Lu$_{2}$Ge$_{2}$O$_{7}$ in Fd-3m, no. 227, with the lattice vectors of Lu$_{2}$Zr$_{2}$O$_{7}$ by DFT-PBEsol → shear modulus (Hill average) 70.66 GPa, Young's modulus (Hill average) 170.2 GPa, elastic constant C11 238.6 GPa, elastic constant C12 24.44 GPa, elastic constant C44 53.18 GPa
ReCrS$_{4}$ in P-6m2, no. 187 by DFT-PBE → computed band gap 0.00 eV
rock-salt PbSe in Fm-3m by DFT-PBEsol → volume 28.3 Å³ per atom [experiment: volume = 28.71 Å³/atom (diffraction)]
GeBi2SeTe3 in R3m by rev-vdW-DF2 (remark: doubtful) → density of states within about 0.2 eV of the Fermi level 0.190 states/eV per atom
MoCo in R-3m, no. 166 by DFT-r2SCAN (remark: not the ground state) → density of states within about 0.2 eV of the Fermi level 0.814 states/eV per atom, mean Fermi velocity 5.155 10⁵ m/s, spin polarisation near the Fermi level -2.25 %, largest spin moment on one atom 1.738 μB
LuAgSe$_{2}$ in P2$_{1}$2$_{1}$2$_{1}$, no. 19, +2.4% strain along the [100] axis, no transverse cell relaxation by PET-OMat-S (machine-learned potential) → energy relative to the unstrained cell 3.123 meV/atom, uniaxial stress, positive in tension 1.676 GPa
rutile-type IrO$_{2}$, biaxially strained by +1% in the (110) plane by DFT-PBEsol → density of states within about 0.2 eV of the Fermi level 0.494 states/eV per atom, energy relative to the unstrained cell 4.578 meV/atom, mean in-plane stress, positive in tension 7.104 GPa
GaAlN$_{2}$ in P3m1, no. 156, biaxially strained by -2% in the (0001) plane by HSE06@PBE → computed band gap 3.94 eV
TiMo$_{2}$SnS$_{8}$ in C2/m, no. 12, uniaxial strain ε = +2.25% along [100] by DFT-PBEsol → lattice constant a 11.70 Å, lattice constant b 6.439 Å, lattice constant c 7.381 Å, density 4.295 g/cm³, mean distance to the nearest neighbour 2.419 Å, shortest distance from Mo to its first shell of neighbours 2.396 Å
alpha-Ta$_{2}$C, (0001)-plane biaxial strain: +2%, cell clamped out of plane by DFT-PBEsol → density of states within about 0.2 eV of the Fermi level 0.250 states/eV per atom, mean Fermi velocity 3.952 10⁵ m/s, energy relative to the unstrained cell 20.58 meV/atom, mean in-plane stress, positive in tension 12.08 GPa
TiCo in R-3m, no. 166 by DFT-PBEsol → density of states within about 0.2 eV of the Fermi level 1.021 states/eV per atom, mean Fermi velocity 3.747 10⁵ m/s, energy relative to the P-6m2 structure -52.63 meV/atom
Pd$_{2}$Co$_{3}$ in R-3m, no. 166 by MACE-MPA-0 (machine-learned potential) → lowest optical phonon at the zone centre (negative if imaginary) 68.97 cm⁻¹